Task: estimate the GLLB-SC result for AlAgK<sub>2</sub>Cl<sub>6</sub> (space group Fm-3m).
Answer: mean electron effective mass 0.35 m_e

Q: What does r²SCAN+D3(BJ)-ATM give for TiWO<sub>4</sub> (space group Imm2) (+2.4% equibiaxial strain in (001))?
A: The density of states within about 0.2 eV of the Fermi level is 0.284 states/eV per atom.

Q: What does r²SCAN+rVV10 give for CoRh (space group P3m1)?
A: The net magnetic moment is 1.25 μB/atom.

Task: estimate the PET-OMat-S (machine-learned potential) result for InAl<sub>3</sub>N<sub>4</sub> (space group Pm-3m) (-3% uniaxial deformation along [110]) (remark: without LO-TO splitting).
Answer: highest zone-center phonon frequency 786 cm-1

Q: What does PBE+D4 give for wurtzite AlN (space group P63mc) (+2.4% biaxial strain in the (0001) plane)?
A: The lowest optical phonon at the zone centre (negative if imaginary) is 246.5 cm⁻¹ and the mean electronic relative permittivity is 4.566.
In experiments on unstrained AlN (P63mc), the electronic permittivity is 4.6.

Q: What does DFT-PBEsol give for an atomically thin sheet of InSe?
A: The theoretical smallest direct gap is 1.717 eV.

Task: estimate the DFT-PBE result for Mg2CdZnO4 (space group R3m) (at 4.5 GPa).
Answer: change in volume -2.844 %

Q: What does DFT-PBEsol give for TiSnPb<sub>2</sub>O<sub>6</sub> (space group P2<sub>1</sub>/c)?
A: The density is 8.842 g/cm³, the mean distance to the nearest neighbour is 2.104 Å, the lattice constant a is 8.044 Å, the lattice constant b is 5.632 Å, the lattice constant c is 5.613 Å and the β of the conventional cell is 90.31 °.

Q: What does PET-MAD-S 1.6+D3(BJ) (machine-learned potential) give for NaHS (space group P21/m) (remark: without LO-TO splitting)?
A: The highest zone-center phonon frequency is 2620 cm-1.

Task: estimate the PET-OMAD-S (machine-learned potential) result for CsCl-type PbLi.
Answer: shear modulus (Hill average) 12.98 GPa, Young's modulus (Hill average) 34.50 GPa, elastic constant C11 50.35 GPa, elastic constant C12 25.33 GPa, elastic constant C44 13.30 GPa and Poisson's ratio (Hill average) 0.329

Task: estimate the DFT-PBE result for InAg (space group P-6m2) (+4.5% equibiaxial strain in (0001)).
Answer: lowest optical phonon at the zone centre (negative if imaginary) 70.07 cm⁻¹

Q: What does DFT-HSE06 give for ZnMgGe<sub>2</sub>O<sub>6</sub> (space group R3) (lattice fixed to that of MgZnSn<sub>2</sub>O<sub>6</sub>)?
A: The theoretical band gap is 3.47 eV.

Q: What does DFT-r2SCAN give for ZrAl3-type Pd<sub>3</sub>Mn (FM)?
A: The largest spin moment on one atom is 4.311 μB.
Experimentally, Pd3Mn (I4/mmm) has an ordered moment of 4 μB (powder, for Mn, neutron diffraction).

Q: What does r²SCAN+D3(BJ) give for WLiO<sub>3</sub> (space group R-3c)?
A: The elastic constant C33 is 278.5 GPa and the elastic constant C44 is 126.7 GPa.

Task: estimate the DFT (LDA) result for SnHfSr<sub>2</sub>O<sub>6</sub> (space group P4/mmm) (under an applied pressure of 9 GPa).
Answer: lattice constant a 5.625 Å, lattice constant c 4.000 Å, density 7.458 g/cm³, mean distance to the nearest neighbour 2.154 Å, shortest distance from O to its first shell of neighbours 1.984 Å and longest distance from O to its first shell of neighbours 2.000 Å

Q: What does DFT-PBEsol give for Ta<sub>10</sub>Ge<sub>5</sub>Si (space group Fmm2)?
A: The formation energy is -0.46 eV/atom.

Q: What does PBE+D3(BJ) give for PtZrS<sub>4</sub> (space group P2/m)?
A: The lowest optical phonon at the zone centre (negative if imaginary) is -119.2 cm⁻¹.

Q: What does HSE06@PBE give for NbTaLi<sub>2</sub>O<sub>6</sub> (space group R3) (R3-type order, 40% pairs of dissimilar atoms)?
A: The theoretical band gap is 4.30 eV.

Task: estimate the DFT-PBEsol result for PtSe (space group P4<sub>2</sub>/mmc).
Answer: shear modulus (Hill average) 23.16 GPa, Young's modulus (Hill average) 65.27 GPa, elastic constant C11 164.6 GPa, elastic constant C12 56.20 GPa, elastic constant C13 114.5 GPa and elastic constant C33 268.6 GPa

Q: What does DFT-r2SCAN give for 3C-SiC (space group F-43m) (+2% biaxial strain in the (111) plane, other dimensions held)?
A: The theoretical smallest direct gap is 4.898 eV.
In experiments on unstrained SiC (3C, F-43m), the smallest direct gap is 6.0 eV (298 K).

Task: estimate the PBE+D3(BJ) result for Se (space group P3<sub>1</sub>21).
Answer: volume 24.4 Å³/atom
Experimentally, Se (P3121) has a volume of 26.10 Å³/atom (diffraction).

Q: What does MACE-MPA-0 (machine-learned potential) give for PbTiBa<sub>2</sub>O<sub>6</sub> (space group P4/mmm)?
A: The elastic constant C44 is 66.12 GPa.

Q: What does GFN1-xTB (tight binding) give for AlGa<sub>3</sub>In<sub>4</sub>N<sub>8</sub> (space group Pm) (+2% biaxial strain in (001), no Poisson relaxation)?
A: The energy relative to the unstrained cell is 6.858 meV/atom and the mean in-plane stress, positive in tension is 3.522 GPa.

Task: estimate the DFT-r2SCAN result for Pd<sub>6</sub>TaSc (space group P4/mmm) (+4.5% uniaxial deformation along [001]) (remark: doubtful).
Answer: density of states within about 0.2 eV of the Fermi level 0.200 states/eV per atom